First-principles data

Ga3Al [No. 136] by r2SCAN, from the optical spectrum -> intraband plasma frequency 5.62 eV
AuCu3-type YIn3 [Pm-3m], (110) surface by r2SCAN -> electron work function 3.94 eV
Ca3Au7Sn2Ge2 [Imm2] by r2SCAN -> heat of formation -0.55 eV atom⁻¹
La3Al2O7 [No. 139] by r2SCAN+rVV10 -> bulk modulus B0 194 GPa
EuTa2WS6 [No. 182], temperature: 300 by Boltzmann equation in PET-OMat, on a structure that the potential relaxed and DFT didn't -> average κL at 300 K (MLIP, BTE) 6.55 W/m-K, κL along the highest-κL direction (BTE, MLIP, 300 K) 8.73 W/m-K, lowest directional lattice thermal conductivity at 300 K from the Boltzmann transport equation with a machine-learning interatomic potential 2.19 W/m-K, anisotropy factor κ_lat(max)/κ_lat(min) at T = 300 K from the BTE with MLIP force constants 3.99, direction-averaged LTC in the isotopically pure limit at 300 K (MLP-based phonon BTE) 6.75 W/m-K, mean ratio of phonon linewidth to phonon frequency at 300 K from the Boltzmann equation with MLIP force constants 0.41 %
rhodonite (MnSiO3) [No. 2] by r2SCAN+U -> heat of formation -2.71 eV atom⁻¹; vs experiment: formation enthalpy = -1320.9 kJ/mol (rhodonite, 298.15 K)
Y3ZrO6 [R-3] by r2SCAN+rVV10 -> V/N 14.4 Å3/atom
C15 LuCo2 by r2SCAN -> max. atomic moment 1.51 Bohr magnetons, magnetisation μ0M 0.58 T, magnitude of the spin polarization at the Fermi level 70 %, ferromagnetic stabilization energy relative to the lowest competing magnetic order 62 meV per magnetic atom
GaSbO4 [I41md], temperature: 300 by HSE06 -> HSE06 lattice thermal conductivity κ_lat in the c direction at 300 K from the phonon Boltzmann equation 28.37 W/m-K
gamma-SeO2 by r2SCAN+rVV10 -> V/N 13.9 Å3/atom; vs experiment: SeO2 (P42/mbc): volume = 14.58 Å³/atom (139 K, diffraction)
BaSiI [No. 88] by r2SCAN -> magnetization M 0.00 μB/atom
As3Se2 [R-3m] by vdW-DF3-opt2 -> density 5.76 g/cm3, formation energy with respect to competing phases 48 meV/atom, N(EF) 0.47 per eV per atom
KLuO2 [No. 166] by HSE06 -> V/N 15.4 Å3/atom
half-Heusler ScPtSb by HSE06 -> computed minimum direct band gap 1.37 eV, computed band gap in the presence of spin-orbit coupling 0.79 eV, density 9.44 g/cm3, formation energy with respect to competing phases -299 meV/atom
FrPaO3 [No. 227] by r2SCAN -> heat of formation -3.25 eV atom⁻¹
Ir2GaAl [Fm-3m] by r2SCAN -> V/N 13.6 Å3/atom